[PBEsol] AlAsO4 (Cmmm), compare: structure: V_PBEsol = 9.04 Å^3/atom, E_f (PBEsol) = -2.051 eV/atom [experimental value: AlAsO4 (P3121): volume = 13.61 Å³/atom (173 K, diffraction), formation enthalpy = -1431.1 kJ/mol, or -2.4721 eV/atom (298.15 K)]
[PBEsol] LuY2BeB5 (Amm2), compare: mixture: V_PBEsol = 12.13 Å^3/atom, E_f (PBEsol) = -0.517 eV/atom
[PBEsol] MgP2O6 (C2), compare: structure: V_PBEsol = 13.71 Å^3/atom, E_f (PBEsol) = -2.417 eV/atom
[PBEsol] Li5NdB16O28 (P1), compare: mixture (remark: 4f levels left out): V_PBEsol = 9.62 Å^3/atom, E_f (PBEsol) = -2.521 eV/atom
[PBEsol] LiSn2 (P4/mmm), compare: mixture: V_PBEsol = 22.44 Å^3/atom, E_f (PBEsol) = -0.237 eV/atom
[PBEsol] Li8AlN (P3m1), compare: mixture: V_PBEsol = 18.07 Å^3/atom, E_f (PBEsol) = -0.253 eV/atom
[PBEsol] Ni3CdZn2 (P4/mmm), compare: mixture: V_PBEsol = 12.43 Å^3/atom, E_f (PBEsol) = -0.169 eV/atom
[PBEsol] CsCuCd2Te3 (Ama2), compare: mixture: V_PBEsol = 33.60 Å^3/atom, E_f (PBEsol) = -0.448 eV/atom
[PBEsol] LiPdH (P4/mmm), compare: mixture: V_PBEsol = 9.74 Å^3/atom, E_f (PBEsol) = -0.424 eV/atom
[PBEsol] Rb5Na7Lu4F24 (P2), compare: mixture: V_PBEsol = 16.00 Å^3/atom, E_f (PBEsol) = -3.265 eV/atom
[PBEsol] Na3TaTe4 (I-43m), compare: mixture: V_PBEsol = 30.77 Å^3/atom, E_f (PBEsol) = -0.559 eV/atom
[PBEsol] Tm2Zn17 (R-3m), compare: elements (remark: 4f levels left out): V_PBEsol = 14.99 Å^3/atom, E_f (PBEsol) = -0.240 eV/atom [experimental value: volume = 15.91 Å³/atom (diffraction)]
[PBEsol] HfZr3 (Pm-3m), compare: mixture: V_PBEsol = 22.07 Å^3/atom, E_f (PBEsol) = 0.043 eV/atom
[PBEsol] ScZrPt2 (Fm-3m), compare: mixture: V_PBEsol = 17.80 Å^3/atom, E_f (PBEsol) = -1.059 eV/atom
[PBEsol] Dy3BiGe3S12 (R3c), compare: mixture (remark: 4f levels left out): V_PBEsol = 21.10 Å^3/atom, E_f (PBEsol) = -1.044 eV/atom
[PBEsol] CaAu2Ge2 (I4/mmm), compare: mixture: V_PBEsol = 20.10 Å^3/atom, E_f (PBEsol) = -0.480 eV/atom [experimental value: volume = 20.08 Å³/atom (diffraction)]
[PBEsol] NdNiAs (P63/mmc), compare: mixture (remark: 4f levels left out): V_PBEsol = 19.01 Å^3/atom, E_f (PBEsol) = -1.065 eV/atom
[PBEsol] Li2HPO4 (Pmn21), compare: mixture: V_PBEsol = 9.86 Å^3/atom, E_f (PBEsol) = -2.155 eV/atom
[PBEsol] KBrO3 (R3m), compare: mixture: V_PBEsol = 16.78 Å^3/atom, E_f (PBEsol) = -0.693 eV/atom [experimental value: volume = 16.95 Å³/atom (diffraction), formation enthalpy = -360.2 kJ/mol, or -0.7466 eV/atom (298 K)]
[PBEsol] K3CuMo2O8 (C2/c), compare: mixture: V_PBEsol = 16.75 Å^3/atom, E_f (PBEsol) = -1.889 eV/atom
[PBEsol] LiCa2NpO6 (P21/c), compare: mixture: V_PBEsol = 12.69 Å^3/atom, E_f (PBEsol) = -2.777 eV/atom
[PBEsol] NaCo(CO3)2 (R-3), compare: mixture: V_PBEsol = 9.67 Å^3/atom, E_f (PBEsol) = -1.450 eV/atom
[PBEsol] Cs2SnGeBr6 (P21/m), compare: mixture: V_PBEsol = 36.68 Å^3/atom, E_f (PBEsol) = -1.151 eV/atom
[PBEsol] K4Cu2Te5 (Imm2), compare: mixture: V_PBEsol = 31.41 Å^3/atom, E_f (PBEsol) = -0.605 eV/atom